Q: What does DFT (PBE) give for WSiC2 (space group Pm)?
A: The ΔE_f is 0.29 eV per atom.

Measurements on Si3N4 (P63/m) find a volume of 10.39 Å³/atom (200 K, diffraction).
Task: estimate the PET-OMat-S (machine-learned potential) result for β-Si3N4 (space group P63/m) (started as P63/m).
Answer: volume per atom 10.6 Å³ per atom

Q: What does BLYP give for TaNb2TiC3 (space group R3m) (remark: doubtful: it includes the strain energy of another functional's geometry)?
A: The ΔE_f is -0.68 eV per atom.

Q: What does DFT (PBE) give for ordered In0.875Ga0.125As0.125Sb0.875 (space group R3m) (-1.2% uniaxial strain along [0001])?
A: The mean ε_trans is 0.289 %.

Task: estimate the PET-OMat-S (machine-learned potential) result for YInN2 (space group P4/mmm).
Answer: volume per atom 14.0 Å³ per atom

Task: estimate the TPSS result for Li2In3Sn2Pb (space group Pmmm).
Answer: density of states at the Fermi level 0.445 states/eV per atom

Task: estimate the DFT-LDA result for a two-dimensional (2D) nanosheet of ordered CdS0.5Se0.5.
Answer: in-plane ⟨Y_2D⟩ 68.35 N/m

Task: estimate the DFT (PBEsol) result for B1 AlN (-2% biaxial strain in the (001) plane).
Answer: elastic strain energy 11.50 meV atom⁻¹ and average in-plane stress (tensile positive) -11.72 GPa

Q: What does LDA+SOC give for a sheet of HfSTe?
A: The work function Φ is 4.90 eV.

Q: What does rSCAN give for ordered InGa0.5Al0.5O3 (space group P-6m2) (+0.75% uniaxial strain along [0001])?
A: The computed band gap E_g is 2.42 eV.

Task: estimate the DFT (PBEsol) result for a two-dimensional (2D) nanosheet of CaCl2 (-3% uniaxial strain in its plane, at right angles to a shortest lattice vector).
Answer: VBM depth below vacuum 8.22 eV

Task: estimate the DFT-LDA result for PbZrO2Se (space group P4/mmm).
Answer: ΔE_f -2.01 eV per atom

Task: estimate the DFT (PBEsol) result for SnSi5Ge6 (space group Pmm2) (-1.5% uniaxial strain along [100]).
Answer: elastic strain energy 2.205 meV atom⁻¹ and uniaxial stress σ (positive in tension) -2.078 GPa

Q: What does GFN1-xTB (tight binding) give for Al6P5N (space group P31m) (remark: without LO-TO splitting)?
A: The ω_max(Γ) is 419 cm-1.

Task: estimate the vdW-DF2 result for perovskite NaSbO3 (started as Pna21) (remark: doubtful: it includes the strain energy of another functional's geometry).
Answer: ΔE_f -1.39 eV per atom

Q: What does MACE-MPA-0 (machine-learned potential) give for TiSiO4 (space group I41md) (remark: without LO-TO splitting)?
A: The ω_max(Γ) is 859 cm-1.

Task: estimate the PBEsol+U result for Pb2SnTiO6 (space group Imm2) (remark: doubtful).
Answer: m_e* 0.42 m_0

Q: What does DFT (PBE) give for TaPd3 (space group Fmmm) (on the lattice of VPd3)?
A: The average distance from each atom to its closest neighbor is 2.737 Å and the Ta-site bond length averaged over the 12 nearest neighbours is 2.751 Å.

Q: What does DFT (PBEsol) give for ordered Ge0.5Si0.5O2 (space group I41md)?
A: The lattice parameter a is 6.096 Å, the cell length c is 5.576 Å, the mass density is 5.280 g/cc, the average distance from each atom to its closest neighbor is 1.791 Å, the shortest center-to-vertex distance in the O coordination polyhedron is 1.767 Å and the longest O–X distance (X = first-shell neighbor) is 1.881 Å.

Q: What does PET-OMat-S (machine-learned potential) give for MnFe6Pt (space group Cmmm)?
A: The bulk modulus is 158 GPa.

Task: estimate the DFT (PBEsol) result for CoCu3 (space group Cmmm) (+2% uniaxial strain along [100]).
Answer: near-Fermi-level density of states (DOS, window half-width ≈ 0.2 eV) 0.690 states/eV per atom, ⟨v_F⟩ 3.367 10⁵ m/s, near-E_F spin polarization -50.65 %, maximum spin magnetic moment on a single atom 1.353 μB, elastic strain energy 2.095 meV atom⁻¹ and uniaxial stress σ (positive in tension) 3.340 GPa

Task: estimate the r2SCAN meta-GGA result for Pb3Hf3Al2C2 (space group P-4m2) (remark: doubtful: it includes the strain energy of another functional's geometry).
Answer: ΔE_f 0.28 eV per atom

Q: What does DFT (PBE) give for Ru2Co2PtAl5 (space group P4mm)?
A: The lattice parameter a is 2.985 Å, the cell length c is 14.63 Å, the mass density is 8.279 g/cc, the average distance from each atom to its closest neighbor is 2.538 Å, the shortest center-to-vertex distance in the Pt coordination polyhedron is 2.644 Å and the longest Pt–X distance (X = first-shell neighbor) is 3.051 Å.

Task: estimate the PET-OMat-S+D3(BJ) (machine-learned potential) result for ordered Si0.5Ge2.5P4 (space group Cc).
Answer: bulk modulus 48 GPa

Task: estimate the DFT (PBE) result for BaGeMoO6 (space group P312) (remark: without LO-TO splitting).
Answer: ω_max(Γ) 731 cm-1

Q: What does DFT (PBEsol) give for YAlN2 (space group R-3m)?
A: The lowest zone-centre optic mode frequency (negative when imaginary) is 167.3 cm-1.

Task: estimate the DFT (PBEsol) result for Ag3As (space group P63cm) (+1.5% biaxial strain in the (0001) plane).
Answer: near-Fermi-level density of states (DOS, window half-width ≈ 0.4 eV) 0.235 states/eV per atom, elastic strain energy 3.088 meV atom⁻¹ and average in-plane stress (tensile positive) 1.867 GPa

Task: estimate the DFT (PBE) result for Al3AsSb2 (space group P3m1) (+3% uniaxial strain along [11-20]).
Answer: elastic strain energy 5.969 meV atom⁻¹ and uniaxial stress σ (positive in tension) 2.228 GPa

In the lab, unstrained Ga7Te10 (R32) shows a = 14.323, c = 17.855 Å (diffraction).
Q: What does r2SCAN meta-GGA give for Ga7Te10 (space group R32) (+2.4% uniaxial strain along [1-100])?
A: The cell length c is 17.97 Å, the mass density is 5.211 g/cc, the average distance from each atom to its closest neighbor is 2.609 Å, the shortest center-to-vertex distance in the Te coordination polyhedron is 2.560 Å, the longest Te–X distance (X = first-shell neighbor) is 2.705 Å and the mean ε_trans is -0.395 %.

Q: What does DFT (PBE) give for MnGe2 (space group I4/mcm)?
A: The computed band gap E_g is 0.00 eV.

Q: What does revPBE give for VPd3Ni2SiGe2 (space group Pm) (-2.4% biaxial strain in the (001) plane)?
A: The total magnetic moment per atom is 0.18 μB/atom.

Task: estimate the PET-MAD-S 1.6 (machine-learned potential) result for La5Si3 (space group I4/mcm) (+1.2% shear strain between [100] and [001]).
Answer: elastic strain energy 0.376 meV atom⁻¹ and shear stress 0.345 GPa